DFT results

| compound | space group | system | functional | remark | result | measured |
|---|---|---|---|---|---|---|
| niobium phosphide NbP | I41md | - | revPBE | without LO-TO splitting | highest optical phonon frequency at Γ 378 cm^-1 | highest zone-centre phonon = 389.2 cm⁻¹ (non-centrosymmetric body-centred tetragonal (NbAs type), single crystal, 300 K, polarized micro-Raman) |
| magnesium zinc selenide MgZnSe2 | P3m1 | +0.5% uniaxial strain along [1-100] | MACE-MPA-0 (machine-learned potential) | - | min. optical phonon freq. at Γ (imag. as negative) 51.70 cm^-1 | - |
| Ge1 Mg1 N2 | P3m1 | +1% biaxial strain in the (0001) plane, other dimensions held | PET-MAD-S 1.6 (machine-learned potential) | - | E(ε) − E(0) 2.566 meV/atom; mean biaxial stress (tension positive) 3.362 GPa | - |
| In5ScN6 | P31m | on the lattice of In5AlN6 | GFN1-xTB (tight binding) | - | K0 51 GPa | - |